First-principles data

Compound & Space group & System & Functional & Remark & Result & observed \\
\hline
Ca3GaO & Pm-3m & - & SOGGA11 & - & cell volume per atom 23.7 Å^3/atom & - \\
PtHgF6 & R-3, No. 148 & - & DFT-r2SCAN & doubtful: two programs disagree under PBEsol & hole eff. mass (directional harmonic avg.) 3.060 m0 & - \\
Hf2TeSeS8 & P-1 & - & DD-RSH-CAM & - & calculated bandgap energy 0.97 eV & - \\
ordered Cs0.5K0.5AgO2 & C2, No. 5 & (001) plane strained biaxially by -3% & B3PW91 & - & calculated bandgap energy 3.10 eV & - \\
HgBeZnTe3 & P3m1, No. 156 & - & DFT-PBEsol & - & frequency of the lowest Γ-point optical mode (negative values denote imaginary frequencies) 26.42 1/cm & - \\
stibnite Sb2S3 & - & - & rVV10 & - & cell volume per atom 25.5 Å^3/atom & volume = 24.36 Å³/atom (diffraction) \\
zinc blende CdTe & F-43m, No. 216 & -0.5% uniaxial deformation along [111] & DFT-r2SCAN & - & ΔE vs. the undeformed cell 0.183 meV/atom; σ_uniaxial (tensile > 0) -0.253 GPa & - \\
Ti6MoAlC4 & P-6m2, No. 187 & - & DFT-PBEsol & - & cell volume per atom 12.3 Å^3/atom & - \\